Computed values

Boltzmann equation in r²SCAN+rVV10 predicts that ordered Sn0.5Si0.5Te [Pm, #6] has a relative coherence contribution to the lattice thermal conductivity at room temperature (BTE, r2SCAN) of 4.66 %, a ratio of maximum to minimum directional lattice thermal conductivity at room temperature from the Boltzmann transport equation with the r2SCAN functional of 1.59, a smallest eigenvalue of the κ_L tensor at room temperature (r2SCAN-BTE) of 1.87 W/m-K, an average phonon linewidth-to-frequency ratio at room temperature from the Boltzmann transport equation with r2SCAN of 3.93 % and an isotropically averaged lattice contribution to the thermal conductivity at room temperature (vdW-corrected r2SCAN) of 2.35 W/m-K. Boltzmann equation in r²SCAN gives SrHf(BO3)2 [R-3] a relative coherence contribution to the lattice thermal conductivity at room temperature (BTE, r2SCAN) of 4.74 %, a ratio of maximum to minimum directional lattice thermal conductivity at room temperature from the Boltzmann transport equation with the r2SCAN functional of 1.61, a smallest eigenvalue of the κ_L tensor at room temperature (r2SCAN-BTE) of 3.55 W/m-K, an average phonon linewidth-to-frequency ratio at room temperature from the Boltzmann transport equation with r2SCAN of 2.03 % and a r²SCAN-calculated mean κ_ph at room temperature of 5 W/m-K. Boltzmann equation in r²SCAN+rVV10 predicts that Sr4Se3S [R-3m] has a relative coherence contribution to the lattice thermal conductivity at room temperature (BTE, r2SCAN) of 2.00 %, a ratio of maximum to minimum directional lattice thermal conductivity at room temperature from the Boltzmann transport equation with the r2SCAN functional of 1.09, a smallest eigenvalue of the κ_L tensor at room temperature (r2SCAN-BTE) of 8.32 W/m-K, an average phonon linewidth-to-frequency ratio at room temperature from the Boltzmann transport equation with r2SCAN of 0.80 %, a direction-averaged lattice contribution to the thermal conductivity at room temperature from Boltzmann transport theory at the r2SCAN level of 8.83 W/m-K and an average lattice thermal conductivity at room temperature for a grain size of 20 nm (r2SCAN+rVV10) of 3.35 W/m-K. Boltzmann equation in r²SCAN+rVV10 gives Ag2BeSnTe4 [I-42m, #121] a relative coherence contribution to the lattice thermal conductivity at room temperature (BTE, r2SCAN) of 4.18 % and an average phonon linewidth-to-frequency ratio at room temperature from the Boltzmann transport equation with r2SCAN of 2.85 %. Boltzmann equation in r²SCAN gives BaNb8O14 [Pbam, #55] a relative coherence contribution to the lattice thermal conductivity at room temperature (BTE, r2SCAN) of 6.85 %, a κ_L,max/κ_L,min (r2SCAN, 300 K) of 1.46, a lowest directional κ_L at room temperature (r2SCAN) of 5.38 W/m-K, a mean relative phonon linewidth at room temperature (r2SCAN) of 1.2 % and a direction-averaged lattice contribution to the thermal conductivity at room temperature from Boltzmann transport theory at the r2SCAN level of 6.52 W/m-K. Boltzmann equation in r²SCAN+rVV10 gives silicon monoselenide (SiSe) [Cmc21, #36] a relative coherence contribution to the lattice thermal conductivity at room temperature (BTE, r2SCAN) of 1.00 %, a lattice thermal conductivity anisotropy κ_max/κ_min at room temperature (dispersion-corrected r2SCAN) of 13.57, a smallest eigenvalue of the κ_L tensor at room temperature (r2SCAN-BTE) of 1.25 W/m-K, a mean fractional phonon linewidth ⟨Γ/ω⟩ at room temperature from vdW-corrected r²SCAN of 1.3 % and a direction-averaged lattice contribution to the thermal conductivity at room temperature from Boltzmann transport theory at the r2SCAN level of 10.68 W/m-K. Boltzmann equation in r²SCAN+rVV10 predicts that GaS2 [P-1, #2] (remark: relaxed again to a b axis 17% shorter than its try's) has a relative coherence contribution to the lattice thermal conductivity at room temperature (BTE, r2SCAN) of 1.37 %, a ratio of maximum to minimum directional lattice thermal conductivity at room temperature from the Boltzmann transport equation with the r2SCAN functional of 9.78, a smallest eigenvalue of the κ_L tensor at room temperature (r2SCAN-BTE) of 1.17 W/m-K, an average phonon linewidth-to-frequency ratio at room temperature from the Boltzmann transport equation with r2SCAN of 1.78 % and a direction-averaged lattice contribution to the thermal conductivity at room temperature from Boltzmann transport theory at the r2SCAN level of 6.62 W/m-K. Boltzmann equation in r²SCAN predicts that Ba6ZrO8 [Fm-3m, #225] has a relative coherence contribution to the lattice thermal conductivity at room temperature (BTE, r2SCAN) of 21.29 %, a ratio of maximum to minimum directional lattice thermal conductivity at room temperature from the Boltzmann transport equation with the r2SCAN functional of 1.00, a lowest directional κ_L at room temperature (r2SCAN) of 1.80 W/m-K, an average phonon linewidth-to-frequency ratio at room temperature from the Boltzmann transport equation with r2SCAN of 6.32 % and a direction-averaged lattice contribution to the thermal conductivity at room temperature from Boltzmann transport theory at the r2SCAN level of 1.80 W/m-K. Boltzmann equation in r²SCAN predicts that Cu2SiSeS2 [Imm2, #44] has a relative coherence contribution to the lattice thermal conductivity at room temperature (BTE, r2SCAN) of 2.02 %, a ratio of maximum to minimum directional lattice thermal conductivity at room temperature from the Boltzmann transport equation with the r2SCAN functional of 1.49, a smallest eigenvalue of the κ_L tensor at room temperature (r2SCAN-BTE) of 4.13 W/m-K, a mean relative phonon linewidth at room temperature (r2SCAN) of 3.2 % and a direction-averaged lattice contribution to the thermal conductivity at room temperature from Boltzmann transport theory at the r2SCAN level of 4.94 W/m-K. In the lab, AgGaSe2 (I-42d) shows a thermal conductivity of 1.1 W/(m K) (295 K, earlier value). Boltzmann equation in r²SCAN gives chalcopyrite AgGaSe2 [I-42d] a relative coherence contribution to the lattice thermal conductivity at room temperature (BTE, r2SCAN) of 15.00 %, a ratio of maximum to minimum directional lattice thermal conductivity at room temperature from the Boltzmann transport equation with the r2SCAN functional of 1.14, a smallest eigenvalue of the κ_L tensor at room temperature (r2SCAN-BTE) of 0.77 W/m-K, an average phonon linewidth-to-frequency ratio at room temperature from the Boltzmann transport equation with r2SCAN of 5.10 % and a r²SCAN-calculated mean κ_ph at room temperature of 0.83 W/m-K. Boltzmann equation in r²SCAN gives CaLa2PtO6 [P21/c, #14] a relative coherence contribution to the lattice thermal conductivity at room temperature (BTE, r2SCAN) of 10.24 %, a ratio of maximum to minimum directional lattice thermal conductivity at room temperature from the Boltzmann transport equation with the r2SCAN functional of 1.08, a smallest eigenvalue of the κ_L tensor at room temperature (r2SCAN-BTE) of 3.26 W/m-K, a mean relative phonon linewidth at room temperature (r2SCAN) of 2.6 % and a r²SCAN-calculated mean κ_ph at room temperature of 3.39 W/m-K. Boltzmann equation in r²SCAN+rVV10 predicts that AlTe [P63/mmc] has a relative coherence contribution to the lattice thermal conductivity at room temperature (BTE, r2SCAN) of 0.27 %, a ratio of maximum to minimum directional lattice thermal conductivity at room temperature from the Boltzmann transport equation with the r2SCAN functional of 13.74, a smallest eigenvalue of the κ_L tensor at room temperature (r2SCAN-BTE) of 1.75 W/m-K, an average phonon linewidth-to-frequency ratio at room temperature from the Boltzmann transport equation with r2SCAN of 0.51 % and a direction-averaged lattice contribution to the thermal conductivity at room temperature from Boltzmann transport theory at the r2SCAN level of 16.65 W/m-K. Boltzmann equation in r²SCAN+rVV10 gives WTe2 [R3m] (remark: relaxed again to a volume 12% larger than its try's) a relative coherence contribution to the lattice thermal conductivity at room temperature (BTE, r2SCAN) of 0.07 %, a ratio of maximum to minimum directional lattice thermal conductivity at room temperature from the Boltzmann transport equation with the r2SCAN functional of 14.00, a smallest eigenvalue of the κ_L tensor at room temperature (r2SCAN-BTE) of 1.95 W/m-K, an average phonon linewidth-to-frequency ratio at room temperature from the Boltzmann transport equation with r2SCAN of 0.35 % and a direction-averaged lattice contribution to the thermal conductivity at room temperature from Boltzmann transport theory at the r2SCAN level of 18.87 W/m-K. Boltzmann equation in r²SCAN gives CuMn2(PO4)3 [P-1, #2] a relative coherence contribution to the lattice thermal conductivity at room temperature (BTE, r2SCAN) of 55.29 % and an average phonon linewidth-to-frequency ratio at room temperature from the Boltzmann transport equation with r2SCAN of 5.43 %. Boltzmann equation in r²SCAN predicts that MgAl2GeN4 [I-42m, #121] has a relative coherence contribution to the lattice thermal conductivity at room temperature (BTE, r2SCAN) of 0.18 %, a ratio of maximum to minimum directional lattice thermal conductivity at room temperature from the Boltzmann transport equation with the r2SCAN functional of 1.04, a lowest directional κ_L at room temperature (r2SCAN) of 90.0 W/m-K, an average phonon linewidth-to-frequency ratio at room temperature from the Boltzmann transport equation with r2SCAN of 0.25 % and a direction-averaged lattice contribution to the thermal conductivity at room temperature from Boltzmann transport theory at the r2SCAN level of 92.35 W/m-K. Boltzmann equation in r²SCAN+rVV10 predicts that LaGeSe3 [P21/c, #14] has a relative coherence contribution to the lattice thermal conductivity at room temperature (BTE, r2SCAN) of 13.19 %, a ratio of maximum to minimum directional lattice thermal conductivity at room temperature from the Boltzmann transport equation with the r2SCAN functional of 1.26, a smallest eigenvalue of the κ_L tensor at room temperature (r2SCAN-BTE) of 1.16 W/m-K, an average phonon linewidth-to-frequency ratio at room temperature from the Boltzmann transport equation with r2SCAN of 1.74 % and a direction-averaged lattice contribution to the thermal conductivity at room temperature from Boltzmann transport theory at the r2SCAN level of 1.30 W/m-K. Boltzmann equation in r²SCAN gives Th(TeO3)2 [P21/c] a relative coherence contribution to the lattice thermal conductivity at room temperature (BTE, r2SCAN) of 20.22 %, a ratio of maximum to minimum directional lattice thermal conductivity at room temperature from the Boltzmann transport equation with the r2SCAN functional of 1.37, a smallest eigenvalue of the κ_L tensor at room temperature (r2SCAN-BTE) of 1.25 W/m-K, an average phonon linewidth-to-frequency ratio at room temperature from the Boltzmann transport equation with r2SCAN of 2.90 % and a r²SCAN-calculated mean κ_ph at room temperature of 1.53 W/m-K. Boltzmann equation in r²SCAN gives Y2Te3 [Fddd] a relative coherence contribution to the lattice thermal conductivity at room temperature (BTE, r2SCAN) of 6.00 %, a κ_L,max/κ_L,min (r2SCAN, 300 K) of 1.1, a lowest directional κ_L at room temperature (r2SCAN) of 2.54 W/m-K, a mean relative phonon linewidth at room temperature (r2SCAN) of 1.1 % and a direction-averaged lattice contribution to the thermal conductivity at room temperature from Boltzmann transport theory at the r2SCAN level of 2.64 W/m-K. Boltzmann equation in r²SCAN gives SrRuO4 [I41/a, #88] a relative coherence contribution to the lattice thermal conductivity at room temperature (BTE, r2SCAN) of 23.43 % and an average phonon linewidth-to-frequency ratio at room temperature from the Boltzmann transport equation with r2SCAN of 4.52 %. Boltzmann equation in r²SCAN predicts that AlGeO3 [P-31m] has a relative coherence contribution to the lattice thermal conductivity at room temperature (BTE, r2SCAN) of 1.26 %, a ratio of maximum to minimum directional lattice thermal conductivity at room temperature from the Boltzmann transport equation with the r2SCAN functional of 1.52, a smallest eigenvalue of the κ_L tensor at room temperature (r2SCAN-BTE) of 33.20 W/m-K, an average phonon linewidth-to-frequency ratio at room temperature from the Boltzmann transport equation with r2SCAN of 0.59 %, a direction-averaged lattice contribution to the thermal conductivity at room temperature from Boltzmann transport theory at the r2SCAN level of 44.81 W/m-K and an average lattice thermal conductivity at room temperature for a grain size of 20 nm (r2SCAN) of 7.9 W/m-K. Boltzmann equation in r²SCAN+rVV10 gives HfSe2S [P21/m] a relative coherence contribution to the lattice thermal conductivity at room temperature (BTE, r2SCAN) of 7.00 %, an average phonon linewidth-to-frequency ratio at room temperature from the Boltzmann transport equation with r2SCAN of 5.70 % and a direction-averaged lattice contribution to the thermal conductivity at room temperature from Boltzmann transport theory at the r2SCAN level of 2.02 W/m-K. Boltzmann equation in r²SCAN gives chalcopyrite silver aluminum ditelluride a relative coherence contribution to the lattice thermal conductivity at room temperature (BTE, r2SCAN) of 4.89 %, a ratio of maximum to minimum directional lattice thermal conductivity at room temperature from the Boltzmann transport equation with the r2SCAN functional of 1.05, a smallest eigenvalue of the κ_L tensor at room temperature (r2SCAN-BTE) of 1.59 W/m-K, an average phonon linewidth-to-frequency ratio at room temperature from the Boltzmann transport equation with r2SCAN of 2.55 % and a r²SCAN-calculated mean κ_ph at room temperature of 1.64 W/m-K. Boltzmann equation in r²SCAN+rVV10 predicts that Y5BiP4 [R-3m, #166] has a relative coherence contribution to the lattice thermal conductivity at room temperature (BTE, r2SCAN) of 2.00 % and an average phonon linewidth-to-frequency ratio at room temperature from the Boltzmann transport equation with r2SCAN of 0.65 %. Boltzmann equation in r²SCAN predicts that Cd4BeTe5 [I-4, #82] has a relative coherence contribution to the lattice thermal conductivity at room temperature (BTE, r2SCAN) of 2.24 %, a ratio of maximum to minimum directional lattice thermal conductivity at room temperature from the Boltzmann transport equation with the r2SCAN functional of 1.14, a smallest eigenvalue of the κ_L tensor at room temperature (r2SCAN-BTE) of 3.53 W/m-K, an average phonon linewidth-to-frequency ratio at room temperature from the Boltzmann transport equation with r2SCAN of 1.34 % and a r²SCAN-calculated mean κ_ph at room temperature of 3.87 W/m-K. Measurements on GeO2 (P42/mnm) find a thermal conductivity of 52.9 W/(m K) (film, 1100 nm, along c, 300 K, time-domain thermoreflectance). Boltzmann equation in r²SCAN gives rutile germanium(IV) oxide a relative coherence contribution to the lattice thermal conductivity at room temperature (BTE, r2SCAN) of 1.00 %, a ratio of maximum to minimum directional lattice thermal conductivity at room temperature from the Boltzmann transport equation with the r2SCAN functional of 1.60, a smallest eigenvalue of the κ_L tensor at room temperature (r2SCAN-BTE) of 39.02 W/m-K, a mean relative phonon linewidth at room temperature (r2SCAN) of 0.9 % and a r²SCAN-calculated mean κ_ph at room temperature of 46.78 W/m-K. Boltzmann equation in r²SCAN+rVV10 predicts that ZrGeTe4 [Cmc21, #36] (remark: relaxed again to a volume 10% larger than its try's) has a relative coherence contribution to the lattice thermal conductivity at room temperature (BTE, r2SCAN) of 1.48 %, a ratio of maximum to minimum directional lattice thermal conductivity at room temperature from the Boltzmann transport equation with the r2SCAN functional of 7.20, a smallest eigenvalue of the κ_L tensor at room temperature (r2SCAN-BTE) of 1.03 W/m-K, an average phonon linewidth-to-frequency ratio at room temperature from the Boltzmann transport equation with r2SCAN of 1.36 % and a direction-averaged lattice contribution to the thermal conductivity at room temperature from Boltzmann transport theory at the r2SCAN level of 3.72 W/m-K. Boltzmann equation in r²SCAN+rVV10 predicts that BiAs2S4 [P1] has a relative coherence contribution to the lattice thermal conductivity at room temperature (BTE, r2SCAN) of 24.72 %, a ratio of maximum to minimum directional lattice thermal conductivity at room temperature from the Boltzmann transport equation with the r2SCAN functional of 1.91, a smallest eigenvalue of the κ_L tensor at room temperature (r2SCAN-BTE) of 0.45 W/m-K, an average phonon linewidth-to-frequency ratio at room temperature from the Boltzmann transport equation with r2SCAN of 4.38 % and a direction-averaged lattice contribution to the thermal conductivity at room temperature from Boltzmann transport theory at the r2SCAN level of 0.60 W/m-K. Boltzmann equation in r²SCAN gives CdBe4Te5 [I-4m2, #119] a relative coherence contribution to the lattice thermal conductivity at room temperature (BTE, r2SCAN) of 0.75 %, a κ_L,max/κ_L,min (r2SCAN, 300 K) of 2.61, a lowest directional κ_L at room temperature (r2SCAN) of 5.27 W/m-K, a mean relative phonon linewidth at room temperature (r2SCAN) of 0.6 % and a direction-averaged lattice contribution to the thermal conductivity at room temperature from Boltzmann transport theory at the r2SCAN level of 10.94 W/m-K. Boltzmann equation in r²SCAN predicts that Ba3Cr2Se6 [R-3c, #167] has a relative coherence contribution to the lattice thermal conductivity at room temperature (BTE, r2SCAN) of 13.75 % and a mean relative phonon linewidth at room temperature (r2SCAN) of 2.1 %. Boltzmann equation in r²SCAN gives HgAl2Te4 [I-4, #82] a relative coherence contribution to the lattice thermal conductivity at room temperature (BTE, r2SCAN) of 2.40 %, a ratio of maximum to minimum directional lattice thermal conductivity at room temperature from the Boltzmann transport equation with the r2SCAN functional of 1.03, a smallest eigenvalue of the κ_L tensor at room temperature (r2SCAN-BTE) of 1.81 W/m-K, an average phonon linewidth-to-frequency ratio at room temperature from the Boltzmann transport equation with r2SCAN of 1.42 % and a r²SCAN-calculated mean κ_ph at room temperature of 1.9 W/m-K. Boltzmann equation in r²SCAN predicts that ordered ZnSn0.5Ge0.5P2 [I-4, #82] has a relative coherence contribution to the lattice thermal conductivity at room temperature (BTE, r2SCAN) of 0.24 %, a ratio of maximum to minimum directional lattice thermal conductivity at room temperature from the Boltzmann transport equation with the r2SCAN functional of 1.02, a smallest eigenvalue of the κ_L tensor at room temperature (r2SCAN-BTE) of 32.04 W/m-K, an average phonon linewidth-to-frequency ratio at room temperature from the Boltzmann transport equation with r2SCAN of 0.63 % and a direction-averaged lattice contribution to the thermal conductivity at room temperature from Boltzmann transport theory at the r2SCAN level of 32.53 W/m-K. Boltzmann equation in r²SCAN gives MgCd2O3 [Cmc21, #36] a relative coherence contribution to the lattice thermal conductivity at room temperature (BTE, r2SCAN) of 1.75 %, a ratio of maximum to minimum directional lattice thermal conductivity at room temperature from the Boltzmann transport equation with the r2SCAN functional of 1.66, a lowest directional κ_L at room temperature (r2SCAN) of 6.70 W/m-K, an average phonon linewidth-to-frequency ratio at room temperature from the Boltzmann transport equation with r2SCAN of 1.29 % and a direction-averaged lattice contribution to the thermal conductivity at room temperature from Boltzmann transport theory at the r2SCAN level of 8.75 W/m-K.